GeSb2Se2Te2 (space group Pmm2) by optB88-vdW → volume 31 Å³/atom
Ta3Co3Ge2Si (space group No. 174) by GGA-PBEsol → volume 14 Å³/atom
delafossite copper aluminum oxide (space group No. 166) by GGA-PBEsol → volume 10 Å³/atom [experiment: volume 10.04 Å³/atom (diffraction)]
InAg7O4 (space group No. 12) by GGA-PBE → volume 19 Å³/atom
Al6P5As (space group No. 115), at 3 GPa by GGA-PBEsol → volume 20 Å³/atom
PtPdAu2 (space group No. 10), +0.75% uniaxial strain along [100] by PET-MAD-S 1.6 (machine-learned potential) → volume 16 Å³/atom
omeiite (OsAs2) (space group Pnnm), +0.5% biaxial strain in the (010) plane by MACE-MPA-0 (machine-learned potential) → volume 17 Å³/atom [experiment: unstrained OsAs2 (Pnnm): volume 16.82 Å³/atom (diffraction)]
Be2CuH6 (space group No. 21) by PET-MAD-S 1.6 (machine-learned potential) → volume 8 Å³/atom
CoSi (space group P63/mmc) by GGA-PBE → volume 15 Å³/atom
LiC (space group Immm) by r²SCAN → volume 12 Å³/atom [experiment: volume 11.99 Å³/atom (diffraction)]
Li4In2GaAs (space group R-3m), +1.6% uniaxial strain along [11-20] by SevenNet-0 (machine-learned potential) → volume 18 Å³/atom
TiVSi4 (space group No. 38), -1.5% uniaxial strain along [001] by GGA-PBE → volume 14 Å³/atom
Ba2Zr2Ge3O12 (space group No. 148) by rigid-ion Morse (force field) → volume 13 Å³/atom
indium monotelluride (space group No. 194) by PET-MAD-S 1.6+D3(BJ) (machine-learned potential) → volume 35 Å³/atom [experiment: InTe (Fm-3m): volume 29.22 Å³/atom (diffraction)]
yttrium scandate (space group No. 140) by GGA-PBE → volume 13 Å³/atom
AuAsSSe (space group R3m), at 3 GPa by GGA-PBEsol → volume 22 Å³/atom
Rb2PbSnBr6 (space group No. 123) by PET-OMat-S+D3(BJ) (machine-learned potential) → volume 40 Å³/atom
Na4H3F (space group No. 221), -0.5% uniaxial strain along [110] by rev-vdW-DF2 → volume 14 Å³/atom
GaAlPAs (space group R3m) by GGA-PBEsol → volume 21 Å³/atom
Sn3GeSi2N8 (space group No. 6), +3% biaxial strain in the (001) plane by GGA-PBEsol → volume 14 Å³/atom
InAl5P6 (space group No. 8), -1% uniaxial strain along [010] by GGA-PBE → volume 22 Å³/atom
Hf3ZrS3Se5 (space group No. 156), +2.4% biaxial strain in the (0001) plane by PET-OMAD-S+D3(BJ) (machine-learned potential) → volume 22 Å³/atom
CSi3 (space group No. 115) by PET-MAD-S 1.6 (machine-learned potential) → volume 14 Å³/atom
TaW4 (space group No. 12) by GGA-PBE → volume 16 Å³/atom